{"compound": "Na2Zn3SnAs4", "space_group": "Cm", "method": "r²SCAN", "formation energy from the elements [eV/atom]": -0.41}
{"compound": "Be2PI", "space_group": "Pna21", "method": "r²SCAN", "total magnetic moment per atom [μB/atom]": 0.00}
{"compound": "monoclinic As2 P2 S4", "space_group": "P21/c", "method": "r²SCAN", "density [g cm⁻³]": 2.64, "ΔE vs. competing phases [meV per atom]": 43, "crystal binding energy relative to isolated atoms [eV/atom]": 3.19}
{"compound": "orthorhombic F1 I2 Sb1", "space_group": "Imm2", "method": "HSE", "calculated band gap [eV]": 2.67}
{"compound": "trigonal As2 Be2 Na1", "space_group": "P-3m1", "method": "r2SCAN+rVV10, from the optical spectrum", "plasma frequency of the Drude term [eV]": 4.14}
{"compound": "KP2N3F2", "space_group": "Pnc2", "method": "an optimally tuned hybrid", "calculated band gap [eV]": 7.93}
{"compound": "orthorhombic In5 Ti3", "space_group": "Cmmm", "method": "r²SCAN", "formation energy from the elements [eV/atom]": -0.21}
{"compound": "cubic Au1 Bi1 Li2", "space_group": "Fm-3m", "method": "r²SCAN", "density [g cm⁻³]": 9.65, "ΔE vs. competing phases [meV per atom]": 63, "crystal binding energy relative to isolated atoms [eV/atom]": 2.65, "N(EF) [per eV per atom]": 0.30}
{"compound": "LiGeBr3", "space_group": "P63", "method": "r2SCAN+rVV10", "cell volume per atom [Å^3/atom]": 26.9}
{"compound": "BaZrTe3", "space_group": "Pnma", "method": "r²SCAN", "cell volume per atom [Å^3/atom]": 35.1}
{"compound": "rhombohedral calcium nitride bromide", "space_group": "R-3m", "method": "the Bethe-Salpeter equation (on r2SCAN's bands)", "BSE-calculated electron–hole binding energy of the lowest-lying spin-singlet exciton [eV]": 0.603, "E(first bright exciton) − E(S1) [meV]": 64, "total oscillator strength f_tot of the first bright exciton [per nm³]": 1.01, "first bright exciton's oscillator strength in its most strongly absorbed polarisation [per nm³]": 1.5, "energy of the lowest singlet exciton relative to the lowest triplet [meV]": 36.8}
{"compound": "monoclinic H5 I1 O3", "space_group": "P21", "method": "r2SCAN+D4", "formation energy from the elements [eV/atom]": -0.88}
{"compound": "tetragonal potassium vanadium trioxide", "space_group": "P4mm", "experimental value": "KVO3 (Pbcm): band gap = 3.1 eV (powder, 295 K, diffuse reflectance)", "method": "HSE", "calculated lowest direct bandgap [eV]": 2.20}
{"compound": "Mg2NF", "space_group": "I41/amd", "method": "HSE", "electronic contribution to the dielectric constant": 3.34, "min ω_opt(Γ) [cm-1]": 126, "maximum phonon frequency ω_max at Γ (with NAC) [cm-1]": 703}
{"compound": "tetragonal Ag1 Cl2 Li1", "space_group": "P4/mmm", "method": "r2SCAN+rVV10", "formation energy from the elements [eV/atom]": -1.36}
{"compound": "tetragonal La2 Mg1 O4", "space_group": "I4/mmm", "method": "r²SCAN", "density [g cm⁻³]": 6.36, "ΔE vs. competing phases [meV per atom]": 41}